First-principles data

skutterudite YRu4P12, substitutional chlorine impurity at the phosphorus site (Cl_P), 1 of 24 replaced; r2SCAN+SOC; electronic DOS in a window of about ±0.4 eV centered on the Fermi energy: 0.106 states/eV per atom
BaTiSe3 (space group P3m1), (11-20) surface, 6.8 Å film; HSE06; calculated lowest direct band-gap energy E_dir: 2.072 eV; vs observed: bulk BaTiSe3 (P31c): band gap = 0.2 eV (lowest absorption edge in polarised infrared transmission)
triclinic BiTeSeCl4 (space group P-1, No. 2); M06-HF; calculated band gap: 5.78 eV
orthorhombic ordered W0.75Mo0.25C (space group Imm2, No. 44); r2SCAN; calculated band gap: 0.00 eV
tetragonal RbIF(001) surface (space group I4/mmm, No. 139), slab thickness = 10.3 Å; HISS+SOC (remark: doubtful); vacuum work function: 7.15 eV
Ag3SbS2Se2 (space group C2), O substituting for S, 1 in 8; HSE06 (remark: doubtful); calculated largest spacing between adjacent energy levels near the Fermi level: 1.008 eV
tetragonal palladium nickel aluminum phosphide (PdNi4AlP) (space group P4/mmm, No. 123), substitutional germanium impurity at the aluminum site (Ge_Al), 1 of 4 replaced; rMS-RPBEl (remark: doubtful: it includes the strain energy of another functional's geometry); substitutional energy: 1.12 eV
tetragonal ordered HgSn0.5Si0.5As2 (space group I-4, No. 82), substitutional thallium impurity at the mercury site (Tl_Hg) (site 2 of 2), 1 of 8 replaced; r2SCAN+rVV10; substitutional energy: 0.44 eV
monoclinic Pd-In compound PdIn (space group C2/m, No. 12); PBEsol; electronic DOS in a window of about ±0.4 eV centered on the Fermi energy: 0.366 states/eV per atom
ScInMn2O6 (space group R3); r2SCAN; maximum spin magnetic moment on a single atom: 4.046 μ_B
L10 CoPt, substitutional rhodium impurity at the platinum site (Rh_Pt), 1 of 16 replaced; PBEsol; substitutional energy: 0.29 eV
Au3Ag2In (space group P-6m2), (11-20) surface, 4.4 Å film; PBEsol (remark: doubtful); vacuum work function: 4.86 eV
monoclinic copper aluminum indium selenide (Cu3Al2InSe6) (space group C2, No. 5); rVV10; formation energy from the elements: -0.42 eV per atom
hexagonal magnesium tantalum boride (MgTa3B8) (space group P6/mmm, No. 191); HSE06; electronic DOS in a window of about ±0.4 eV centered on the Fermi energy: 0.200 states/eV per atom
tetragonal Ag-Cu-In compound Ag4CuIn(110) surface (space group P4/mmm, No. 123), slab thickness = 4.2 Å; optPBE-vdW (remark: doubtful); electronic DOS in a window of about ±0.2 eV centered on the Fermi energy: 0.393 states/eV per atom
VSnPtSe6 (space group Cm); r2SCAN+D3(BJ); electronic DOS in a window of about ±0.2 eV centered on the Fermi energy: 0.397 states/eV per atom; spin polarisation of the electronic states near the Fermi level: 54.44 %; maximum spin magnetic moment on a single atom: 1.590 μ_B